Crystal  Symmetry  System  Theory  Result  measured
CuAl2-type Ta2Ni  -  -  r2SCAN meta-GGA  calculated energy band gap 0.00 eV  band gap = 0 eV (C16, a metal, no gap)
Si, doped with 10^19.95 cm⁻³ B, grown at 1200 °C  -  -  VASP (PBEsol with hybrid band edges)  log10 p (cm^-3) 19.95; decimal logarithm of the compensation charge density in cm⁻³ 13.73; μ − μ_sat -0.00111 eV  -
vanadium boride (V2B3)  Cmcm  -  r2SCAN meta-GGA  crystal density 5.42 g/cc; formation energy with respect to competing phases -3 meV/atom; cohesive energy 6.43 eV/atom; density of states at the Fermi energy 0.39 per eV per atom  -
H|Si5|Br at +0.5% strain with 20×10¹² electrons per cm²  -  -  VASP (PBE, rigid bands)  Stark contribution to the band-gap shift -125 meV; capacitance-equivalent SiO₂ thickness 1.80 nm  -
Rh3In4Ge3  R-3m  (0001) surface  RPBE  DFT (RPBE) adsorption energy for C* 3.25 eV; ΔE_CH3* (RPBE) 0.83 eV; ΔE_C* − ΔE_CH3* from RPBE 2.41 eV  -
MoS2: monolayer MoS2 with 1 C and 1 H added, and 3 S removed, structure 7f2543  -  -  Ours   (PBEsol)  E − E_initial -0.34 eV  -
2H-tantalum(IV) sulfide  P63/mmc  -  r2SCAN+rVV10  crystal density 6.96 g/cc; cohesive energy 6.05 eV/atom  density = 6.86 g/cm³ (hexagonal); TaS2 (phase not stated): cohesive energy = 5.87 eV per atom
antiperovskite Sc3InN  Pm-3m  (111) surface  DFT (PBE)  specific surface energy 1.67 J/m²  -
chromous chloride  C2/m  -  r2SCAN+rVV10  exfoliation energy 12.6 meV/Å^2; E_exf (no vdW term) 2.0 meV/Å^2  -
sodium yttrium telluride (NaYTe2)  R-3m  -  HSE06 hybrid DFT  calculated direct gap Eg^dir 2.98 eV  -
HfSnO4  Cmmm  -  HSE06 hybrid DFT  calculated direct gap Eg^dir 4.17 eV  -
MgCu2 Laves phase  -  -  DFT (PBE)  cell volume per atom 14.6 A^3/atom  volume = 14.42 Å³/atom (diffraction)
Pt3Ga2Al4 intermetallic  P4/mbm  -  r2SCAN meta-GGA  formation energy -0.83 eV/atom  -
platinum silicide (Pt8Si3)  I4/mcm  -  r2SCAN meta-GGA  formation energy -0.55 eV/atom  -
Si(111) surface with 2/3 ML H and 1/3 ML SH at a strain of +2.5%  -  -  DFT (PBEsol)  E_graft -0.143 eV per site  -
YRhSb  F-43m  -  r2SCAN meta-GGA  formation energy -1.05 eV/atom  -
MnCu4In intermetallic  P63mc  -  r2SCAN meta-GGA  calculated energy band gap 0.00 eV  -
YPd2Sn intermetallic  Fm-3m  (331) facet  r2SCAN meta-GGA  specific surface energy 1.21 J/m²  -
Li2HfO3  C2/c  -  HSE06 hybrid DFT  calculated direct gap Eg^dir 6.13 eV; crystal density 6.65 g/cc; formation energy with respect to competing phases 5 meV/atom  Li2HfO3 (Cc): density = 6.54 g/cm³ (directly measured, not X-ray density)
ThRhPt intermetallic  I4/mmm  -  r2SCAN meta-GGA  formation energy -1.14 eV/atom  -
sodium tin sulfide (Na2SnS2)  Pnma  interstitial hydrogen atom  r2SCAN+rVV10, against HSE06's band edges  depth of the donor charge transition level from the CBM 1.01 eV; interstitial hydrogen acceptor energy EA − EV 0.93 eV; depth of the defect's deepest level from the nearer band edge 0.93 eV  -
indium oxide bromide  P4/nmm  -  HSE06 hybrid DFT  calculated energy band gap 2.14 eV  -
Pb4CdO4I2  C2/m  -  r2SCAN+rVV10  cell volume per atom 23.2 A^3/atom  -
strontium zinc fluoride (SrZnF4)  I41/amd  -  r2SCAN meta-GGA  formation energy -3.35 eV/atom  -